* Mg2SnZnO4 [P2/m], at 8 GPa: r²SCAN calculated smallest direct gap 1.457 eV
* monoclinic Ag4Cd2GeS8Si [#6]: HSE06 calculated smallest direct gap 2.057 eV
* NaAs3O4I2 [Amm2]: HSE06 calculated smallest direct gap 1.707 eV, hole mass (harmonic mean over directions) 0.530 m_e
* monoclinic Cd3Pb2SeTe4 [#8]: optB86b-vdW calculated smallest direct gap 1.307 eV
* rhombohedral Pb2S5Zn3 [#160], at 4.5 GPa: TASK calculated smallest direct gap 1.939 eV
* hexagonal CLu2N2O2 [#194]: DD-r2SCANH calculated smallest direct gap 5.984 eV
* CoRh3As4P4 [P1]: HSE06 calculated smallest direct gap 0.895 eV
* tetragonal CaMgRb2Sb2 [#115], +0.5% uniaxial strain along [001]: evGW0@r2SCAN calculated smallest direct gap 2.255 eV
* Ga3AlSe2S2 [P3m1], +1.2% uniaxial strain along [1-100]: r2SCAN+D3(BJ) calculated smallest direct gap 1.912 eV
* B2 OSr, at 20 GPa: rSCAN calculated smallest direct gap 3.256 eV [expt.: OSr (NaCl type, Fm-3m) at ambient pressure: smallest direct gap 5.79 eV (single crystal, 2 K, direct gap at X point)]
* beta-O2Te [#61], -3% biaxial strain in the (001) plane: rev-vdW-DF2 calculated smallest direct gap 1.988 eV [expt.: unstrained O2Te (Pbca): optical gap 3.7 eV (optical absorption)]
* In2Ga2P3As [P3m1]: r²SCAN calculated smallest direct gap 0.577 eV